ordered Sn0.5Si0.5O2 (Cmmm, No. 65), -3% (100) biaxial strain by rigid-ion Morse (force field) => E(ε) − E(0) 25.43 meV/atom, average in-plane stress (tensile positive) -14.06 GPa
diaspore (HAlO2) (Pnma, No. 62) by PBEsol (remark: without LO-TO splitting) => highest phonon wavenumber at q = 0 (without LO–TO splitting) 2594 cm^-1 [observed: HAlO2 (boehmite, orthorhombic, Cmc21): highest zone-centre phonon 3290 cm⁻¹ (powder, 300 K, FTIR)]
Heusler MnPd2Ge (Fm-3m) by PET-OMat-S (machine-learned potential) => ΔEf -0.3 eV/atom
RuCo2Ni2Si10 (R3m) by PET-OMat-S (machine-learned potential) => atomic volume 13 Å³/atom
Sn2CdZnO4 (P4/mmm, No. 123) by AM05 => electronic density of states near the Fermi level (within about 0.2 eV) 0.168 states/eV per atom
CoAg (P-3m1, No. 164) by MACE-MPA-0 (machine-learned potential) => second-order elastic constant C44 33.37 GPa, ν (Hill average) 0.339, aggregate compressional wave velocity VP 4.401 km s⁻¹, polycrystalline transverse sound velocity 2.171 km s⁻¹, elastic-constant Debye temperature TD 295.9 K
Al2PSb (R3m), +1.6% biaxial strain in the (0001) plane, other dimensions held by r2SCAN => theoretical band gap Eg 0.7 eV
ordered Hf0.25Ti0.75 (Imm2, No. 44), [100] axis strained uniaxially by +1.2% by r2SCAN => electronic density of states near the Fermi level (within about 0.2 eV) 0.907 states/eV per atom, Fermi-surface average of vF 3.047 10⁵ m/s
ordered GaAs0.5Sb0.5 (P-4m2, No. 115), constrained to the In2AsSb lattice by PBEsol => ⟨dNN⟩ 2.703 Å, average nearest-neighbor distance at the 4-coordinate Ga site 2.730 Å
CdSnO3 (C2/m, No. 12) by HSEsol => theoretical band gap Eg 2.2 eV [observed: CdSnO3 (Pnma): optical gap 3.0 eV (at an unstated temperature)]
1T-HfSe2, -1% (0001) biaxial strain by PBE+D3(BJ) => lowest q = 0 optical phonon frequency ν_opt (minus sign if imaginary) 93.12 cm^-1
KLaSn2O6 (Fm-3m, No. 225) by PBE (remark: doubtful) => hole eff. mass (directional harmonic avg.) 1.150 mₑ, second-order elastic constant C11 282.2 GPa, ν (Hill average) 0.258, aggregate compressional wave velocity VP 6.515 km s⁻¹
Ga3PAs2 (Cm), +2% uniaxial strain along [010], other dimensions held by MACE-MPA-0 (machine-learned potential) => lowest q = 0 optical phonon frequency ν_opt (minus sign if imaginary) 67.79 cm^-1
rutile WO2 by LAK (remark: doubtful: it includes the strain energy of another functional's geometry) => ΔEf -2.0 eV/atom [observed: WO2 (P21/c): formation enthalpy -589.9 kJ/mol, or -2.038 eV/atom]
wolframite NiWO4, [100] axis strained uniaxially by -1.2% by PBE (remark: doubtful) => hole eff. mass (directional harmonic avg.) 2.358 mₑ
AgAuSc2O4 (P-6m2) by MACE-MPA-0 (machine-learned potential) => ΔEf -2.4 eV/atom
Nb2Si4C5 (R-3m) by rVV10 => ΔEf 0.0 eV/atom
Na2ScBiSb (P4/nmm, No. 129) by PBEsol => electronic density of states near the Fermi level (within about 0.2 eV) 0.811 states/eV per atom
Sr2TiSnO6 (I4/m, No. 87), [001] axis strained uniaxially by +1.5% by GLLB-SC => theoretical band gap Eg 5.3 eV
cubic BaZrO3 (Pm-3m, No. 221), +2.4% biaxial strain parallel to (110), zero out-of-plane strain by GW (G0W0@PBE) => theoretical minimum vertical band gap 4.584 eV [observed: unstrained BaZrO3 (cubic perovskite, Pm-3m): smallest direct gap 4.86 eV (UV-visible transmittance)]
Li3CrP2O8 (C2/m, No. 12) by PBE+U => atomic volume 10 Å³/atom
Y2TaNbO8 (P2, No. 3) by MACE-MPA-0+D3(BJ) (machine-learned potential) (remark: without LO-TO splitting) => highest phonon wavenumber at q = 0 (without LO–TO splitting) 776 cm^-1
SnO2 (P3121, No. 152) by PBE => atomic volume 18 Å³/atom [observed: SnO2 (P42/mnm): volume 11.91 Å³/atom (diffraction)]
Si5C3Ge2 (I-4m2) by PBE => unit-cell edge length a 3.373 Å, c-axis lattice parameter 24.87 Å, D_calc 3.776 g/cm3, ⟨dNN⟩ 2.064 Å, shortest C–neighbor distance in the first coordination shell 1.962 Å, d_max from C to its first coordination shell 1.973 Å